First-principles data

According to HSE06@PBE, ZrHfO4 (P-4m2) (+1% biaxial strain in the (001) plane) has a calculated band gap of 6.1 eV.
According to CHGNet 0.3.0 (machine-learned potential), filled skutterudite EuOs4Sb12 (+1% uniaxial strain along [111]) has an energy relative to the unstrained structure of 0.007 meV atom⁻¹ and a uniaxial stress (tension positive) of 0.030 GPa.
At the DFT-PBE level, Ta3S2 (Aem2) (-3% biaxial strain in the (100) plane) shows an atomic volume of 18 Å3/atom. In the lab, unstrained Ta3S2 (Aem2) shows a volume of 18.05 Å³/atom (diffraction).
According to DFT-PBE, K2AgCoF6 (Fm-3m) (remark: doubtful: it includes the strain energy of another functional's geometry) has a formation energy from the elements of -2.1 eV per atom.
According to revPBE, Co3Pt2Ni3 (Pm) has a total magnetic moment per atom of 1.0 Bohr magnetons per atom.
At the PET-MAD-S 1.6 (machine-learned potential) level, BiSbTe3 (Cc) shows a lowest ω_opt(Γ) (< 0 if imaginary) of 29.91 cm-1.
At the DFT-r2SCAN level, Tl5MnO4 (Pmn21) shows a max. atomic spin moment ms of 3.640 μ_B.
At the DFT-PBE level, HfGeO4 (I41/a) (remark: doubtful) shows a direction-averaged hole mass mh (harmonic mean) of 1.446 mₑ.
According to r2SCAN+rVV10, H4FePtO4 (P2/m) has a density of states within about 0.2 eV of the Fermi energy of 0.162 states/eV per atom, a degree of spin polarisation around EF of -15.82 % and a max. atomic spin moment ms of 3.492 μ_B.
According to DFT-PBE, SrCaHf2O6 (P4/mmm) has a length of lattice vector a of 5.843 Å, a cell length c of 4.131 Å, a ρ of 6.835 g cm⁻³ and an avg. NN distance rNN of 2.236 Å.
According to PET-OMAD-S (machine-learned potential), PbNb2O6 (R3) (+0.5% biaxial strain in the (0001) plane) has an energy relative to the unstrained structure of 0.437 meV atom⁻¹ and an average in-plane stress (tensile positive) of 0.978 GPa.
According to DFT-PBE, GeZrO4 (P-4m2) has a lowest ω_opt(Γ) (< 0 if imaginary) of 64.22 cm-1.
According to RPBE+D3(BJ), Al3PAs2 (Cmc21) (remark: doubtful) has a conduction-band effective mass of 0.32 mₑ.
According to rigid-ion Morse (force field), Zn3SiO5 (P4/nmm) (-0.5% biaxial strain in the (001) plane) has an atomic volume of 10 Å3/atom.
At the DFT-r2SCAN level, LiAgO (R3m) shows an atomic volume of 12 Å3/atom.
According to MACE-MPA-0 (machine-learned potential), dhcp gold has an atomic volume of 18 Å3/atom. When Au (Fm-3m) is measured, the volume is 16.88 Å³/atom (293 K, diffraction).
According to DFT-PBEsol, Cs2TeI6 (Fm-3m) (+1% uniaxial strain along [111]) has an atomic volume of 44 Å3/atom.
At the DFT-PBEsol level, TaNbB2 (P21/m) (P21/m order with 40% unlike pairs) shows a ρ of 11.01 g cm⁻³ and an avg. NN distance rNN of 2.135 Å.
At the DFT (LDA) level, Pd6AlBBi (P-6) shows a density of states within about 0.2 eV of the Fermi energy of 0.311 states/eV per atom.
According to DFT-PBEsol, La2PbS4 (I-42d) (-0.8% biaxial strain in the (110) plane) has an atomic volume of 23 Å3/atom.
At the PET-OMAD-S+D3(BJ) (machine-learned potential) level, BiPS4 (bismuth tetrathiophosphate) (I-4) shows a B0 of 44 GPa.
At the RPBE level, MnFePdNi (Pmm2) shows a density of states within about 0.2 eV of the Fermi energy of 0.833 states/eV per atom, an average band velocity magnitude at EF of 3.237 10⁵ m/s, a degree of spin polarisation around EF of -63.61 % and a max. atomic spin moment ms of 3.663 μ_B.
At the MACE-MPA-0 (machine-learned potential) level, AgCu4NiSn2 (Pm) (-0.8% biaxial strain in the (010) plane) shows an atomic volume of 15 Å3/atom.
According to DFT-r2SCAN, Y2O2Te (I4/mmm) has a conduction-band effective mass of 1.71 mₑ.
At the WC level, cubic caesium tin bromide shows a calculated band gap of 0.2 eV.
At the PBE+D3(BJ) level, SnPtSe4 (P-3m1) shows a ρ of 7.725 g cm⁻³, an avg. NN distance rNN of 2.627 Å, a length of lattice vector a of 3.805 Å, a cell length c of 21.59 Å and an average distance from the Sn site to its 6 nearest neighbors of 2.724 Å.
According to DFT-PBEsol, Ge3Si3N8 (Pm) (+0.5% uniaxial strain along [001]) has a conduction-band effective mass of 0.37 mₑ.
According to DFT-PBEsol, CsInCl4 (P42/nmc) has a length of lattice vector a of 7.185 Å, a cell length c of 8.750 Å, a ρ of 2.864 g cm⁻³, an avg. NN distance rNN of 2.563 Å, a shortest Cs–X distance (X in the first shell) of 3.548 Å and a distance from cesium to the furthest atom in its first coordination sphere of 3.548 Å.
According to PET-MAD-S 1.6 (machine-learned potential), Cd3SeTe2 (Imm2) has an atomic volume of 33 Å3/atom.
According to r2SCAN+D3(BJ), Mo3ReS8 (Imm2) (+1% biaxial strain in the (010) plane) has a calculated band gap of 0.0 eV.
At the DFT (LDA) level, GeSi9 (Cm) (at 3 GPa) shows a calculated Eg^dir of 0.786 eV.
According to DFT-PBE, Ni2Si5 (P4/mmm) has a ρ of 4.410 g cm⁻³, an avg. NN distance rNN of 2.379 Å, a length of lattice vector a of 2.721 Å, a cell length c of 26.21 Å and a first-shell ⟨d⟩ at the Ni site of 2.481 Å.